| Compound | Space group | Theory | Calculated E_gap [eV] | lab value |
|---|---|---|---|---|
| InAlSb2 | P-4m2 | HSE06 | 1.2 | - |
| Ga2GeS | I-42d, tetragonal | GW (G0W0@HSE06) | 1.8 | - |
| ordered GeSe0.8S0.2 | C2/m, monoclinic | HSE06 | 0.1 | - |
| roquesite (copper indium disulfide) | - | r²SCAN | 0.4 | band gap = 1.53 eV (chalcopyrite, single crystal, 300 K, spectroscopic ellipsometry) |
| NaLaTa2O7 | I-4m2, tetragonal | HSE06 | 3.9 | - |
| Na2MgCl4 | Pbam, orthorhombic | r2SCAN+rVV10 | 5.8 | - |
| Na2O2 (disodium peroxide) | Immm, orthorhombic | HSE06 | 3.9 | - |
| GeVF5 | C2/c, monoclinic | r2SCAN+U | 1.4 | - |
| AlSiTe3 | P-31m, trigonal | HSE06 | 1.7 | - |
| Ti3SiN2 | P6_3/mmc, hexagonal | r²SCAN | 0.0 | - |
| Ca4As2S | I-42d, tetragonal | GW (G0W0@HSE06) | 3.0 | - |
| trigonal Se | P3121 | HSE06 | 1.6 | band gap = 1.74 eV (hexagonal, 300 K) |